{"formula": "orthorhombic Cu2GeSe3", "case": "-1% biaxial strain in the (001) plane", "xc": "DFT (PBE)", "density of states N(E) averaged over approximately EF ± 0.2 eV [states/eV per atom]": 0.168, "energy difference ΔE with respect to the unstrained lattice [meV per atom]": 1.011, "mean biaxial stress (tension positive) [GPa]": -0.708}
{"formula": "Sr2Co2O5", "sg": "P4/mmm, No. 123", "case": "spins ferromagnetic", "xc": "HSEsol", "total magnetic moment per atom [Bohr magnetons per atom]": 0.7}
{"formula": "K3TaO8", "sg": "I-42m", "xc": "SevenNet-l3i5+D3(BJ) (machine-learned potential)", "V/N [Å³/atom]": 15}
{"formula": "SiO2", "sg": "P6322", "case": "-1.5% biaxial strain in the (11-20) plane", "xc": "r2SCAN meta-GGA", "V/N [Å³/atom]": 15, "experiment": "unstrained SiO2 (P3221): volume 12.55 Å³/atom (diffraction)"}
{"formula": "Nb2WMoSe8", "sg": "Pmm2, No. 25", "case": "-0.75% uniaxial strain along [001]", "xc": "r²SCAN+D3(BJ)", "energy difference ΔE with respect to the unstrained lattice [meV per atom]": 0.700, "σ (uniaxial, tension positive) [GPa]": -1.243}
{"formula": "rock-salt NaBr", "sg": "Fm-3m", "case": "+4.5% biaxial strain in the (001) plane", "xc": "PW91", "energy difference ΔE with respect to the unstrained lattice [meV per atom]": 11.03, "mean biaxial stress (tension positive) [GPa]": 1.479}
{"formula": "ReMoO6", "sg": "P4/mmm, No. 123", "case": "+2% biaxial strain in the (001) plane", "xc": "PET-MAD-S 1.6 (machine-learned potential)", "V/N [Å³/atom]": 14}
{"formula": "Cu2NiV3O8", "sg": "C2/m, No. 12", "xc": "PBE+U", "unit-cell parameter a [Å]": 10.28, "unit cell dimension b [Å]": 6.038, "c [Å]": 6.075, "β (conventional cell) [degrees]": 126.1}
{"formula": "InGa4Sb5", "sg": "Imm2, No. 44", "xc": "SevenNet-l3i5 (machine-learned potential)", "remark": "without LO-TO splitting", "ω_max(Γ) [cm⁻¹]": 184}
{"formula": "CrTiN2", "sg": "P4/mmm, No. 123", "xc": "DFT (PBE)", "remark": "without LO-TO splitting", "ω_max(Γ) [cm⁻¹]": 531}
{"formula": "InGaNAs", "sg": "Pmm2, No. 25", "xc": "PET-OMat-S (machine-learned potential)", "V/N [Å³/atom]": 19}
{"formula": "Al2CS", "sg": "R3m", "case": "-1% uniaxial strain along [1-100]", "xc": "PET-OMAD-S (machine-learned potential)", "remark": "without LO-TO splitting", "ω_max(Γ) [cm⁻¹]": 728}